First-principles data

| Compound | Symmetry | Theory | Mean atomic volume [Å³ per atom] | lab value |
|---|---|---|---|---|
| Na₂CdO₂ | Cc, #9 | r²SCAN | 14.8 | - |
| SrHI (strontium hydride iodide) | P4/nmm, #129 | r²SCAN | 27.4 | volume = 26.91 Å³/atom (diffraction) |
| BaCaAsF | P4/nmm | r²SCAN | 26.8 | - |
| Li3(SO4)Br | R3m | GGA-PBE | 13.7 | - |
| K₂TiAt₆ | P4/mnc, #128 | r2SCAN+rVV10 | 41.5 | - |
| KIr₂Si₂ | I4/mmm, #139 | r²SCAN | 18.5 | - |
| Ruddlesden-Popper Sr₃Cr₂O₇ | - | r2SCAN+U | 12.2 | - |
| LuZnAlGe2 | P-3m1 | r²SCAN | 19.8 | - |
| Lu₄W₃Mo₃O₂₄ | P2₁2₁2, #18 | r²SCAN | 20.1 | - |
| Ba₂BiScO₆ | Fm3̄m, #225 | r2SCAN+rVV10 | 14.6 | - |
| PtTe2Br6 | P-1 | r2SCAN+rVV10 | 31.7 | - |
| NaTiSb | P4/nmm, #129 | r²SCAN | 24.9 | - |
| RbAuS | P2₁/m, #11 | r2SCAN+rVV10 | 31.0 | RbAuS (Cmcm): volume = 29.63 Å³/atom (diffraction) |
| Ca2Y2BeN4 | P4/nmm | r²SCAN | 14.4 | - |
| Li2FeO3 | C2/m | r2SCAN+U | 8.3 | - |
| Zn₂Al | P3̄m1, #164 | r²SCAN | 14.9 | - |